| crystal | symmetry | measured | functional | volume [Å3/atom] |
|---|---|---|---|---|
| HfB₁₂ | Fm3̄m | - | r2SCAN | 8 |
| ScNiCu | Pnma | - | r2SCAN | 15 |
| Mn₂Pd₉Sb | P4/mmm | - | r2SCAN | 15 |
| Zr₂TaC₃ | Immm | - | r2SCAN | 12 |
| TiZnAl₂ | P4/mmm | - | r2SCAN | 15 |
| Pt7Cu | Fm-3m | volume 14.77 Å³/atom (diffraction) | r2SCAN | 15 |
| Sc₈HfN₆ | R3̄ | - | r2SCAN | 14 |
| Li₂Tl | Cmcm | - | r2SCAN | 19 |